[PBE] PtMoTe₄ (P6̄m2) (remark: doubtful: it includes the strain energy of another functional's geometry): E_form = -0.10 eV per atom
[PET-OMat-S (machine-learned potential)] Fe2Co2Au3 (I4mm): E_form = 0.12 eV per atom
[SevenNet-0 (machine-learned potential)] Sr₂ZrPbO₆ (C2/m): E_form = -2.50 eV per atom
[PET-MAD-S 1.6 (machine-learned potential)] Be₂ZnH₆ (C222): E_form = 0.01 eV per atom
[LDA] BiVSe₄ (Cmcm): E_form = -0.23 eV per atom
[revTPSS] VMoO₅ (vanadyl molybdate) (I4mm) (remark: doubtful: it includes the strain energy of another functional's geometry): E_form = -1.87 eV per atom
[LDA] CuAu-ordered GaAlAs₂: E_form = -0.41 eV per atom
[r²SCAN] TaNb₃S₈ (P6̄m2) (remark: doubtful: it includes the strain energy of another functional's geometry): E_form = -1.20 eV per atom
[PBEsol] cubic perovskite lead metastannate (Pm3̄m): E_form = -1.46 eV per atom
[MACE-MPA-0 (machine-learned potential)] YFeBC (P4mm): E_form = -0.23 eV per atom
[MACE-MPA-0 (machine-learned potential)] Ni₂Cu₃ (C2/m): E_form = 0.02 eV per atom
[PBE+D3] BaAu₂Se₂ (I4/mmm): E_form = -0.67 eV per atom
[LAK] Au₂AgInSn₄ (P2/m) (remark: doubtful: it includes the strain energy of another functional's geometry): E_form = 0.13 eV per atom
[PBEsol+D3] Al2AsSb (R3m) (remark: doubtful: it includes the strain energy of another functional's geometry): E_form = -0.23 eV per atom
[PBEsol] Ce3Sn (Pm-3m): E_form = -0.39 eV per atom
[PET-OMat-S (machine-learned potential)] SnTiReTe₆ (Cm): E_form = -0.24 eV per atom
[PET-OMAD-S (machine-learned potential)] Ta₂AsP (P6̄m2), P-6m2 order with 62% unlike pairs: E_form = -0.79 eV per atom
[LDA] Ge₂Bi₂Te₅ (Cm): E_form = -0.06 eV per atom; vs experiment: Ge2Bi2Te5 (P-3m1): formation enthalpy -210 kJ/mol (powder, 298 K, EMF of concentration cells)
[MACE-MPA-0 (machine-learned potential)] InGaAl2O6 (Cm): E_form = -2.38 eV per atom
[PBE+D3(BJ)] SnSiO₄ (P2): E_form = -1.93 eV per atom
[SevenNet-l3i5 (machine-learned potential)] Ba₂SrZr₃O₉ (P3̄m1): E_form = -3.22 eV per atom
[PBEsol] rock-salt rubidium bromide (Fm3̄m): E_form = -1.86 eV per atom; vs experiment: formation enthalpy -95.9 kcal/mol (single crystal, 298 K)
[PET-OMAD-S (machine-learned potential)] GeSiCSn (P3m1): E_form = 0.36 eV per atom
[PBEsol] Mg₂ZrTiO₆ (P4/mmm): E_form = -2.58 eV per atom